Simulation summary

Ba2FeTaO6 (space group P4/mmm) | PET-OMat-S (machine-learned potential) (remark: not the ground state; without LO-TO splitting) | ω$_{max}$(Γ): 690 cm^-1
wurtzite InN (space group P6$_{3}$mc), -0.75% biaxial strain in the (0001) plane | PET-OMAD-S (machine-learned potential) (remark: without LO-TO splitting) | ω$_{max}$(Γ): 563 cm^-1; vs measured: InN (F-43m): highest zone-centre phonon 457 cm⁻¹ (film, Raman scattering)
NbP (space group I4$_{1}$md), +1.5% biaxial strain in the (100) plane | PBEsol (remark: without LO-TO splitting) | ω$_{max}$(Γ): 384 cm^-1; vs measured: unstrained NbP (non-centrosymmetric body-centred tetragonal (NbAs type), I41md): highest zone-centre phonon 389.2 cm⁻¹ (single crystal, 300 K, polarized micro-Raman)
Ti$_{3}$NbNi$_{2}$Al$_{6}$ (space group P2/m) | PET-OMat-S (machine-learned potential) (remark: without LO-TO splitting) | ω$_{max}$(Γ): 369 cm^-1
InSe, 2D sheet, +0.5% biaxial strain in its plane | AM05 (remark: without LO-TO splitting) | ω$_{max}$(Γ): 226 cm^-1
Cr6RuIrN2 (space group P4/mmm) | MACE-MPA-0 (machine-learned potential) (remark: without LO-TO splitting) | ω$_{max}$(Γ): 592 cm^-1
NaAsF$_{4}$ (space group R$\bar{3}$m) | LDA (remark: without LO-TO splitting) | ω$_{max}$(Γ): 463 cm^-1
Sn3Ge3N8 (space group Pm) | PET-OMAD-S (machine-learned potential) (remark: without LO-TO splitting) | ω$_{max}$(Γ): 851 cm^-1